Calculated properties

* MnGa2Se4 in I-42m: PBE cell parameter a 5.532 Å, lattice constant c 11.67 Å
* white tin (tin): PBE cell parameter a 5.932 Å, lattice constant c 3.228 Å, ρ 6.941 g/cc, average nearest-neighbor distance ⟨dNN⟩ 3.074 Å, minimum nearest-neighbour distance 3.074 Å; vs measured: a = 5.831, c = 3.182 Å (β), density 7.28 g/cm³ (white tin, 293 K)
* InAl2Y3N6 in P31m, no. 157: PBEsol cell parameter a 6.137 Å, lattice constant c 5.439 Å
* Hf4NbC5 in I4/mmm, O substituting for C (next to 5 Hf and 1 Nb), 10% O: PBEsol cell parameter a 3.223 Å, lattice constant c 22.89 Å, average distance from the impurity site to the 6 nearest atoms 2.318 Å, change in average atomic volume -0.464 %
* orthorhombic indium monosulfide in Pnnm, no. 58: PBEsol cell parameter a 4.367 Å, b lattice parameter 10.67 Å, lattice constant c 3.946 Å, ρ 5.305 g/cc, average nearest-neighbor distance ⟨dNN⟩ 2.514 Å, minimum nearest-neighbour distance 2.514 Å; vs measured: a = 4.451, b = 10.65, c = 3.946 Å (orthorhombic, single crystal, 275 K, single-crystal X-ray diffraction, on the paper's own axes), density 5.2 g/cm³ (orthorhombic, 298 K)
* PbSi2Ge3 in Cm, no. 8: PBEsol cell parameter a 21.32 Å, b lattice parameter 4.076 Å, lattice constant c 7.140 Å, ∠(a, c) of the conventional cell 109.6 degrees
* AlGa2As3 in P1, no. 1, Ge_Al (site 1 of 2), 1 in 4: PBEsol cell parameter a 4.051 Å, b lattice parameter 6.994 Å, lattice constant c 10.68 Å, average distance from the impurity site to the 4 nearest atoms 2.501 Å, change in average atomic volume 1.294 %
* MoP (molybdenum phosphide) in P63/mmc, no. 194: PBE cell parameter a 3.230 Å, lattice constant c 6.440 Å, ρ 7.244 g/cc, average nearest-neighbor distance ⟨dNN⟩ 2.464 Å, minimum nearest-neighbour distance 2.464 Å; vs measured: MoP (P-6m2): density 7.5 g/cm³
* VP2O7 in P21, no. 4: PBE cell parameter a 4.858 Å, b lattice parameter 8.113 Å, lattice constant c 6.883 Å, ρ 2.847 g/cc, average nearest-neighbor distance ⟨dNN⟩ 1.573 Å, ∠(a, c) of the conventional cell 104.7 degrees; vs measured: a = 4.772, b = 7.871, c = 6.862 Å (powder, diffraction, on the paper's own axes)
* Zr2S3Te in P3m1, I substituting for S (site 1 of 3), under +3% of biaxial strain in the (0001) plane (on the ordered crystal's own axes), 1 in 12: PBE+D3(BJ) cell parameter a 3.702 Å, lattice constant c 12.62 Å, average distance from the impurity site to the 3 nearest atoms 3.039 Å, change in average atomic volume 4.208 %
* Na2Zn2O3 in P43212: r2SCAN cell parameter a 6.162 Å, lattice constant c 9.359 Å
* Nb2ZrBa3O9 in P-3m1, no. 164, Bi_Nb, 25% Bi: PBEsol cell parameter a 5.873 Å, lattice constant c 7.307 Å, average distance from the impurity site to the 6 nearest atoms 2.316 Å, change in average atomic volume 4.954 %